With MVS, we obtain for rhombohedral BiN₉ [R3̄] (remark: doubtful) a hole effective mass (harmonic mean over directions) of 1.885 m_0.
With mBEEF, we obtain for tetragonal LiCuHgSiS₄ [I4̄] (remark: doubtful) a hole effective mass (harmonic mean over directions) of 3.421 m_0.
With r2SCAN+D3(BJ), we obtain for orthorhombic GaSeS [Pmna] a hole effective mass (harmonic mean over directions) of 0.649 m_0.
Calculations on hexagonal Ge₃SiC₄ [P6̄m2] with LDA yield a hole effective mass (harmonic mean over directions) of 0.598 m_0.
With PBEsol, we obtain for monoclinic Ag₂ZnGa₂S₅ [Cm] (-0.5% biaxial strain parallel to (001)) a hole effective mass (harmonic mean over directions) of 0.723 m_0, a strain energy of 0.309 meV per atom and an avg. in-plane stress (+ = tension) of -0.409 GPa.
Calculations on hexagonal ScLiO₂ [P6₃/mmc] with PBEsol yield a hole effective mass (harmonic mean over directions) of 1.134 m_0.
Calculations on LiAlS2 [R3m] with LDA yield a hole effective mass (harmonic mean over directions) of 0.673 m_0.
Calculations on Mg2CdZnTe4 [Pm] with PBEsol yield a hole effective mass (harmonic mean over directions) of 0.255 m_0.
With SOGGA, we obtain for rhombohedral CdZn₅S₆ [R3] a hole effective mass (harmonic mean over directions) of 0.410 m_0.
Calculations on hexagonal SiO₂ [P6₃22] (ε_[0001] = -1.6%, uniaxial) with PBEsol yield a hole effective mass (harmonic mean over directions) of 1.629 m_0, a strain energy of 2.926 meV per atom and a σ (uniaxial, tension positive) of -3.420 GPa.
Calculations on orthorhombic Zn₂OCl₂ [Fddd] (ε_[001] = +1.5%, uniaxial) with r2SCAN (remark: doubtful) yield a hole effective mass (harmonic mean over directions) of 1.266 m_0.
Measurements on CuGaTe2 (I-42d) find a hole mass of 0.65 m_e (powder, doped, 300 K, density-of-states mass from measured Seebeck and Hall data). With TASK, we obtain for chalcopyrite CuGaTe₂ (+3% strain along [100], no Poisson relaxation) a hole effective mass (harmonic mean over directions) of 0.217 m_0.
Calculations on hexagonal Na₃Sr₃Sb₂Bi [P6̄2m] with r2SCAN yield a hole effective mass (harmonic mean over directions) of 0.310 m_0, a Voigt–Reuss–Hill shear modulus of 23.44 GPa, a Hill-averaged Young's modulus of 56.12 GPa, an elastic tensor component C11 of 56.90 GPa and an elastic tensor component C12 of 13.97 GPa.
With PBEsol, we obtain for tetragonal LiCd₂GaS₄ [I4̄] (+1.5% biaxial strain parallel to (001)) a hole effective mass (harmonic mean over directions) of 0.501 m_0, a strain energy of 1.665 meV per atom and an avg. in-plane stress (+ = tension) of 0.844 GPa.
With TASK, we obtain for trigonal PbMgZnSe₃ [P3m1] a hole effective mass (harmonic mean over directions) of 0.782 m_0.
With HSE06+D3(BJ), we obtain for monoclinic C₆H₄Br₂O₂Se [Pc] (P = 2 GPa) (remark: doubtful) a hole effective mass (harmonic mean over directions) of 5.308 m_0.
With LDA, we obtain for rhombohedral CS₁₄ [R3̄m] (+3% biaxial strain parallel to (0001)) a hole effective mass (harmonic mean over directions) of 3.164 m_0.
With r2SCAN, we obtain for orthorhombic Li₂YScTe₄ [Imma] a hole effective mass (harmonic mean over directions) of 0.362 m_0 and a configurational energy (P2/m ordering taken as zero) of -0.206 meV per atom.
With r2SCAN, we obtain for Ba2PdTe [R-3m] a hole effective mass (harmonic mean over directions) of 0.259 m_0, a Voigt–Reuss–Hill shear modulus of 15.91 GPa, a Hill-averaged Young's modulus of 40.49 GPa, an elastic tensor component C11 of 49.03 GPa and an elastic tensor component C12 of 17.66 GPa.
With r2SCAN+rVV10, we obtain for C7H8Te [P21] (on the lattice of C7H8Se) a hole effective mass (harmonic mean over directions) of 2.024 m_0.
With PBEsol, we obtain for tetragonal Li₂UO₄ [I4/mmm] a hole effective mass (harmonic mean over directions) of 3.460 m_0.
Calculations on monoclinic Ge₆SnSi₃C₆ [Pm] with PBEsol (remark: doubtful: the gap is so narrow that the bands may be inverted) yield a hole effective mass (harmonic mean over directions) of 0.491 m_0.
With rVV10, we obtain for C2H9N5S7 [P-1] (remark: doubtful) a hole effective mass (harmonic mean over directions) of 2.767 m_0.
With PBEsol, we obtain for double perovskite Cs₂NaYbCl₆ (remark: doubtful) a hole effective mass (harmonic mean over directions) of 1.708 m_0.